formula & symmetry & case & experimental value & theory & remark & result \\
\hline
IrPtNi6Si8 & Pm & +1.2% biaxial strain in the (001) plane & - & PBEsol & - & longest Pt bond length in the first coordination shell 2.761 Å; (001) out-of-plane strain -1.220 % \\
SrSnZrTiO$_6$ & F$\bar{4}$3m, No. 216 & - & - & PBE & - & density 5.503 g/cm^3; average nearest-neighbor distance ⟨d$_{NN}$⟩ 2.159 Å; unit-cell edge length a 8.107 Å; mean bond length between the Zr site and its 6 nearest neighbours 2.086 Å \\
fcc Ni & - & - & shear modulus 79 GPa (soft-annealed), Young's modulus 200 GPa (fcc, 298 K), C11 250 GPa (298 K) & PBE & - & electronic DOS in a window of about ±0.2 eV centered on the Fermi energy 1.695 states/eV per atom; ⟨v$_F$⟩ 2.830 10⁵ m/s; spin polarization ratio near the Fermi energy -79.66 %; Hill shear modulus 96.99 GPa; E$_{Hill}$ 250.5 GPa; single-crystal elastic constant C11 281.6 GPa \\
Sn5ZnO6 & Pmm2 & +1% uniaxial strain along [010] & - & PBE+D3(BJ) & doubtful: the gap is so narrow that the bands may be inverted & hole effective mass (harmonic mean over directions) 0.985 mₑ \\
η2-AlCu & - & initial space group C2/m & - & PBE & - & electronic DOS in a window of about ±0.2 eV centered on the Fermi energy 0.215 states/eV per atom; total-energy difference E − E_P$\bar{1}$ 1.04 meV/atom \\
V$_2$WP$_3$ & P$\bar{6}$2c, No. 190 & - & - & r²SCAN & - & mean atomic volume 14 Å^3/atom \\
Si3Ge2C3 & Cmm2 & -1.5% biaxial strain in the (001) plane & - & PBE & - & elastic strain energy 5.567 meV/atom; average in-plane stress (tensile positive) -4.410 GPa \\
WIrO$_6$ & P4/mmm, No. 123 & (100)-plane biaxial strain: +1% & - & PBE & - & electronic DOS in a window of about ±0.2 eV centered on the Fermi energy 0.414 states/eV per atom; elastic strain energy 3.117 meV/atom; average in-plane stress (tensile positive) 3.804 GPa \\
2H-SiC & - & initialized in the wurtzite phase & SiC (cubic, F-43m): formation enthalpy -65 kJ/mol & LDA & doubtful: it includes the strain energy of another functional's geometry & E$_{form}$ -0.3 eV per atom \\
Ga$_2$TeSe & R3m, No. 160 & (0001)-plane biaxial strain: -1% & GaTe0.5Se0.5 (alloy, monoclinic, C2/m): band gap 1.8 eV (nanostructure, photoluminescence) & HSE06@PBE & doubtful: the step to a band edge, which was taken from another method's bands, may not hold here & calculated band gap 0.9 eV \\
GaBO2S & Ima2 & +3.6% shear strain between [010] and [001] & - & r²SCAN & doubtful & hole effective mass (harmonic mean over directions) 2.842 mₑ \\
GaInAs2 & C2/m & - & - & PBE & - & density 6.411 g/cm^3; average nearest-neighbor distance ⟨d$_{NN}$⟩ 2.742 Å; unit-cell edge length a 6.851 Å; unit-cell edge length b 3.918 Å; unit-cell edge length c 6.831 Å; interaxial angle β in the conventional cell 109.1 deg \\